DFT results

Calculations on TiVB4 in P6/mmm with PBEsol yield an electrical resistivity at 300 K of 7.5 μΩ·cm.

Calculations on Hg2Zn3SSe4 in R3m with PBEsol yield a second-order elastic constant C44 of 18.10 GPa, a Poisson's ratio ν_H in the Hill approximation of 0.343, a longitudinal wave velocity of the polycrystalline aggregate of 3.684 km/s, a v_t (polycrystal) of 1.800 km/s and a Debye temperature Θ_D from the average sound velocity of 208.2 K.

With r2SCAN, we obtain for AlB2-type MgB2 in P6/mmm a lowest zone-centre optic mode frequency (negative when imaginary) of 340.8 cm⁻¹.

With HSE03, we obtain for CaHOAt in C2/m an electron effective mass of 0.26 mₑ.

Calculations on In3Ga5Sb8 in P3m1 with PET-OMat-S (machine-learned potential) yield a volume of 32.5 A^3/atom.

Calculations on ZrIrCu in Cmcm (at 5 GPa) with r2SCAN yield a DOS within ~0.2 eV of E_F of 0.547 states/eV per atom.

With MS1, we obtain for LaMg2Cu2 in I4/mmm (remark: doubtful: the cell isn't fully relaxed) a formation energy per atom of -0.16 eV atom⁻¹.

Calculations on wolframite-type nickel molybdate in P2/c with rMS-RPBEl (remark: not the ground state) yield a largest on-site spin moment of 1.635 μ_B. As measured, NiMoO4 (C2/m) has an ordered moment of 1.62 μB (for Ni, 1.5 K, neutron powder diffraction).

Calculations on LaAuO3 in P21/m with r2SCAN yield a one-third of the trace of the high-frequency dielectric tensor of 5.077 and a n_∞ (orientational average) of 2.253.

With BEEF-vdW, we obtain for LaAuS2 in Pnnm an electron effective mass of 0.55 mₑ.

With r2SCAN, we obtain for LaAsTe in P4/nmm a formation energy per atom of -1.43 eV atom⁻¹.

With HSE06, we obtain for Ba2ZrHfO6 in P4/mmm a computed direct band gap of 5.061 eV.

With optB86b-vdW, we obtain for MnCoSe2 in P-4m2 (remark: doubtful) a volume of 18.8 A^3/atom.

With HSE06, we obtain for Hf2Pd3Ag in P4mm a lowest zone-centre optic mode frequency (negative when imaginary) of 76.92 cm⁻¹.

With LDA, we obtain for Al5P3Sb2 in R3m a volume of 23.1 A^3/atom.

Calculations on Cu2HgZrSe2Te2 in Fmm2 (biaxially strained by +2% in the (100) plane) with r2SCAN+D3(BJ) yield an E(ε) − E(0) of 5.447 meV atom⁻¹ and a half-trace of the in-plane stress tensor (compression negative) of 1.637 GPa.

Calculations on V2SSe2Te in P3m1 with rVV10 yield a formation energy per atom of -0.62 eV atom⁻¹.

With PBEsol, we obtain for Mg2HgBN3 in P6_3/mmc (remark: doubtful: the cell is unstable against strain in DFT) a second-order elastic constant C11 of 105.5 GPa, a second-order elastic constant C12 of 155.6 GPa, a second-order elastic constant C13 of 42.20 GPa, a second-order elastic constant C33 of 230.9 GPa and a second-order elastic constant C44 of 15.20 GPa.

With r2SCAN, we obtain for NaCd2AlS4 in I-42m (keeping the NaMg2AlS4 lattice) a lowest zone-centre optic mode frequency (negative when imaginary) of 61.12 cm⁻¹, a one-third of the trace of the high-frequency dielectric tensor of 4.591, a n_∞ (orientational average) of 2.143 and a birefringence (n_e − n_o) of -0.033.

Calculations on CdZn2HgSeTe3 in Cm with HSE06 yield an a-axis lattice constant of 8.823 Å, a b of 8.790 Å, a length of lattice vector c of 6.291 Å, a mass per unit volume of 6.163 g/cc, a mean nearest-neighbour distance of 2.624 Å and a conventional unit cell angle β of 90.17 deg.

Calculations on Ba4AsBrCl4 in Cm with r2SCAN (remark: doubtful) yield an orientationally averaged effective hole mass (harmonic average) of 2.828 mₑ.

Calculations on BaSrAuGa in R3m with PBEsol yield a second-order elastic constant C13 of 8.85 GPa, a second-order elastic constant C33 of 16.12 GPa, a second-order elastic constant C44 of 3.54 GPa, a Drude plasma energy ħω_p averaged over directions of 2.516 eV, a ħω_p,ab of 2.628 eV and a bare c-axis plasma frequency ω_p,c of 2.277 eV.

Calculations on α-NSe (at a pressure of 1 GPa) with mBJ yield a computed E_gap of 2.22 eV.

With r2SCAN, we obtain for In5PSb4 in R3m (biaxially strained by +3% in the (0001) plane) a volume of 34.7 A^3/atom.